Simulation summary

In2Hf6S in Fm-3m was studied in PET-OMAD-S+D3(BJ) (machine-learned potential), where its polycrystalline P-wave velocity equals 3.628 km s⁻¹, its speed of sound (shear waves, polycrystal) equals 1.706 km s⁻¹ and its Debye temperature (elastic) equals 209.7 K. Within optPBE-vdW, a neutral O vacancy in MnS2O6F2 in P-3 (supercell of 33 atoms) is found to have a total spin moment per cell of 15 Bohr magnetons and a maximum atom-resolved spin moment of 4.533 Bohr magnetons. A Sc dopant on an Y site (site 1 of 2) in Y6AsN2S2 in C2/m (site fraction 1/24) was studied in PBEsol, where its substitutional energy equals 0.24 eV. A (110)-oriented slab of ZnAg5Mg4 (thickness t ≈ 9 Å) was studied in MVS, where its computed band-gap energy equals 0.00 eV. Within v2-sregTM, Cr substituting for Mo (6-fold site) in HfMoCN in P31m (11.1% Cr) is found to have a density of states within about 0.4 eV of the Fermi energy of 0.431 states/eV per atom. A (001)-oriented slab of Mo4Ta3 (film thickness ~11 Å, {100}-oriented with respect to the parent cubic axes, Nb in place of the outermost Mo) was studied in r2SCAN, where its E_vac − E_F equals 4.05 eV. Within r2SCAN, a neutral Se vacancy (next to 2 Cr and 1 Nb) in a sheet of Cr2NbSe6 (supercell of 27 atoms) is found to have a density of states within about 0.4 eV of the Fermi energy of 0.293 states/eV per atom, an electron spin polarization in an energy window around E_F of 27.95 % and a maximum atom-resolved spin moment of 2.765 Bohr magnetons. A neutral vanadium vacancy (site 1 of 2) in Mo5V3N8 in P2/m (supercell of 32 atoms) was studied in PBEsol, where its density of states within about 0.4 eV of the Fermi energy equals 0.360 states/eV per atom, its electron spin polarization in an energy window around E_F equals 4.50 %, its total spin moment per cell equals 0.384 Bohr magnetons and its maximum atom-resolved spin moment equals 0.453 Bohr magnetons. A neutral Ag vacancy (site 3 of 5) in GaZn3Ag12 in P4/mmm (supercell of 32 atoms) was studied in HSE06, where its density of states within about 0.4 eV of the Fermi energy equals 0.239 states/eV per atom. Within r2SCAN, a substitutional vanadium atom in hcp Co in P6_3/mmc (site fraction 1/36) (remark: doubtful) is found to have a density of states within about 0.4 eV of the Fermi energy of 0.816 states/eV per atom, an electron spin polarization in an energy window around E_F of -65.78 %, a total spin moment per cell of 56.46 Bohr magnetons and a maximum atom-resolved spin moment of 1.769 Bohr magnetons. A Mn dopant on a B site in BN in F-43m (site fraction 1/27) was studied in DD-RSH-CAM, where its computed HOMO-LUMO energy gap ΔE_HL equals 1.541 eV and its total spin moment per cell equals 4 Bohr magnetons. Within r²SCAN+SOC, a Nb dopant on a Mo site (next to 8 Mo and 4 Ni) in NiPtMo6 in P4/mmm (site fraction 1/24) (remark: doubtful: it includes the strain energy of another functional's geometry) is found to have a substitutional energy of -0.04 eV. Within r2SCAN, a C dopant on a B site in ScBaB2O6 in R-3 (site fraction 1/8) (remark: doubtful) is found to have a substitutional energy of 0.53 eV. A sheet of Mg2NiBr6 in C2/m (1 layer) was studied in r²SCAN+rVV10, where its EA equals 4.89 eV. Sn4CdCu3La2 in P-4m2 was studied in r2SCAN, where its volume per atom equals 22.6 Å^3/atom. Within MEAM (force field), CoV8 in I4/mmm is found to have a frequency of the lowest Γ-point optical mode (negative values denote imaginary frequencies) of 114.6 cm^-1. Within PBEsol, PbInZn4Hf6 in I4/mmm is found to have a formation energy per atom of -0.15 eV per atom. Measurements on V2ZnO6 (C2/m) find a = 9.245, b = 3.528, c = 6.573 Å (powder XRD, on the paper's own axes). Within r2SCAN, brannerite-type V2ZnO6 in C2/m (remark: doubtful) is found to have a c-axis lattice parameter of 6.574 Å. Within PBEsol, PbCoGdSi2 in Fmm2 is found to have a density of states within about 0.4 eV of the Fermi energy of 0.702 states/eV per atom, an electron spin polarization in an energy window around E_F of -48.45 %, a Voigt–Reuss–Hill shear modulus of 41.96 GPa, a Young's modulus (Voigt–Reuss–Hill average) of 110.8 GPa, a maximum atom-resolved spin moment of 6.923 Bohr magnetons and an alloy formation enthalpy from the I4mm parent compounds GdCoSi3 and GdCoPb3 of 167.8 meV atom⁻¹. Within PET-MAD-S 1.6 (machine-learned potential), Sr2Ir2Si5Ge in Amm2 is found to have a formation energy per atom of -0.65 eV per atom. Within r2SCAN, a Pt dopant on a Co site in ThCr2Si2-type Co2LaSi2 (site fraction 1/10) is found to have a density of states within about 0.4 eV of the Fermi energy of 0.710 states/eV per atom. Within rVV10, an ultrathin sheet of Sn3S5Se in P31m (N = 2 layers) is found to have a cleavage energy of 0.37 J/m2. Within r²SCAN+rVV10, Ni2ScSb in P6_3/mmc is found to have a formation energy per atom of -0.62 eV per atom. Within rev-vdW-DF2, Ga2SeS4 in I4/m (remark: doubtful: it includes the strain energy of another functional's geometry) is found to have an alloy formation enthalpy from the I4/m parent compounds Ga2Se5 and Ga2S5 of -72.62 meV atom⁻¹. Within PBEsol, a neutral Ga vacancy (site 2 of 3) in Ga3InPAs3 in R3m (32-atom cell, μ_i = μ_i(pure element)) is found to have a formation energy of 3.50 eV. A Rh dopant on a Ta site in D022 Pd3Ta in I4/mmm (site fraction 1/9) was studied in optB86b-vdW (remark: doubtful: it includes the strain energy of another functional's geometry), where its substitutional energy equals 1.86 eV. CuIrBa2S4O2 in C2/m was studied in r2SCAN (remark: doubtful), where its density of states within about 0.4 eV of the Fermi energy equals 0.637 states/eV per atom. AlMo(100) in P4/nmm (thickness t = 4.8 Å) was studied in r2SCAN, where its E_vac − E_F equals 4.06 eV. Ga2In4SbP5 in C2 was studied in PBEsol, where its formation energy per atom equals -0.20 eV per atom. Within N12, a neutral La self-interstitial in Zn4Pt2La3 in C2/m (27-atom cell, μ_i = μ_i(pure element)) (remark: doubtful: it includes the strain energy of another functional's geometry) is found to have a formation energy of 1.12 eV. Within PBEsol, a Cl dopant on a S site (next to 1 Hf and 2 V) in a sheet of VHf2S4Te2 (site fraction 1/12) (remark: doubtful) is found to have a total spin moment per cell of 5.329 Bohr magnetons. An ultrathin sheet of AgSb2F12 in P-1 (number of layers: 1) was studied in LDA, where its density of states within about 0.2 eV of the Fermi energy equals 0.365 states/eV per atom.